Formula	Space group	System	lab value	Theory	Remark	Result
ordered Mg$_{0.5}$Zn$_{0.5}$O	Cm, #8	+2% strain along [100], no Poisson relaxation	-	DFT (PBE)	-	E(ε) − E(0) 2.502 meV atom⁻¹; stress along the uniaxial loading direction (positive for tension) 3.434 GPa
AlMg	R$\bar{3}$m, #166	-3% uniaxial strain parallel to [1$\bar{1}$00]	-	r2SCAN meta-GGA	-	volume 18.7 Å^3/atom
Al$_6$N$_5$Sb	P3m1, #156	-	-	DFT-LDA	doubtful: it includes the strain energy of another functional's geometry	E$_{form}$ -1.31 eV/atom
CGaLi	P6$_3$/mmc, #194	-	-	PBE+D3(BJ)	-	conduction-band effective mass 0.27 m_0
CPbSi$_3$	C2/m, #12	-	-	r2SCAN meta-GGA	doubtful: it includes the strain energy of another functional's geometry	E$_{form}$ 0.37 eV/atom
ordered MoS$_{0.5}$Se$_{1.5}$	-	two-dimensional crystal, biaxially strained in plane by -0.8%	-	optB86b-vdW	-	hole effective mass (harmonic mean over directions) 0.646 m_0
Cu$_2$NbS$_6$Ta	Pmc2$_1$, #26	-	-	DFT (PBE)	-	conduction-band effective mass 1.06 m_0
wurtzite indium antimonide	-	-	InSb (P63mc): a = 4.571, c = 7.522 Å (nanostructure, X-ray diffraction); InSb (zincblende, F-43m): density 5780 kg/m³ (298 K)	DFT (PBE)	-	density 5.420 g cm⁻³; mean NN distance 2.864 Å; lattice parameter a 4.669 Å; cell parameter along the c axis 7.680 Å; mean distance between the antimony site and the 4 closest atoms 2.866 Å
Br$_2$GeIRb	P4/mmm, #123	-	-	PET-OMAD-S (machine-learned potential)	-	bulk modulus B 23 GPa
CRb$_2$SV	P$\bar{6}$m2, #187	-	-	r2SCAN meta-GGA	-	magnetic moment 0.31 μB/atom
Y2Al5GaN8	P4/mmm	on the lattice of Y2Sc5GaN8	-	DFT (PBEsol)	-	mean NN distance 2.185 Å; mean distance between the aluminum site and the 6 closest atoms 2.269 Å
GaLuO$_3$	Imm2, #44	-	-	AM05	-	conduction-band effective mass 0.30 m_0
ordered CdSe$_{0.5}$Te$_{0.5}$	R3m, #160	-	-	HSE06 hybrid DFT	-	calculated minimum direct band gap 1.090 eV
Ir$_3$SeTe$_5$	Cm, #8	-0.8% (010) biaxial strain	-	LAK	-	volume 24.3 Å^3/atom
ordered MoSe$_{0.5}$Te$_{1.5}$	Pm, #6	+1% (001) biaxial strain	-	r2SCAN+D3(BJ)	-	near-Fermi-level density of states (DOS, window half-width ≈ 0.4 eV) 0.319 states/eV per atom; E(ε) − E(0) 2.154 meV atom⁻¹; mean in-plane stress (negative in compression) 1.461 GPa
Heusler GeMnNi$_2$	Fm$\bar{3}$m, #225	-	a = 5.822 Å (L2_1 Heusler, cubic, 300 K, x-ray diffraction)	DFT (PBE)	-	density 8.309 g cm⁻³; mean NN distance 2.514 Å; lattice parameter a 5.807 Å; mean distance between the germanium site and the 8 closest atoms 2.514 Å